Simulation summary

According to HSEsol, GaVC2 (Cm) has a computed direct band gap of 1.218 eV.
According to B3LYP, anatase-type ZrO2 ((001)-plane biaxial strain: +1%) has a computed bandgap energy of 5.8 eV. In experiments on unstrained ZrO2 (P21/c), the band gap is 5.5 eV.
At the PBE+D3(BJ) level, HfZrCl6 (P312, No. 149) (pressure: 3 GPa) shows a length of lattice vector a of 5.915 Å, a unit-cell edge length c of 5.728 Å, a ρ_calc of 4.615 g/cm^3, a mean nearest-neighbor separation of 2.486 Å, a shortest bond length from Cl to its first coordination sphere of 2.482 Å and a longest Cl–neighbour distance in the first coordination sphere of 2.520 Å.
According to DFT-PBEsol, Li4SiGeO6 (Cm) has an orientationally averaged effective hole mass (harmonic average) of 2.565 m_0.
According to PET-OMAD-S+D3(BJ) (machine-learned potential), SrCaTiSnO6 (Pmmm, No. 47) (pressure: 5 GPa) has an atomic volume of 12 Å^3/atom.
According to Tersoff (force field), GeSi2 (Cm, No. 8) (+1.5% [001] uniaxial strain, lateral dimensions fixed) has an E_strain of 2.320 meV atom⁻¹ and a longitudinal stress in uniaxial tension (+) or compression (−) of 2.348 GPa.
According to DFT-PBEsol, CsSb4F13 (I-4, No. 82) has a formation energy of -2.4 eV/atom.
According to DFT-PBE, Pb2RuSnO6 (P4/mmm, No. 123) has a ρ_calc of 9.081 g/cm^3, a mean nearest-neighbor separation of 2.178 Å, a length of lattice vector a of 4.023 Å, a unit-cell edge length c of 8.251 Å and an average distance from the Pb site to its 12 nearest neighbors of 2.869 Å.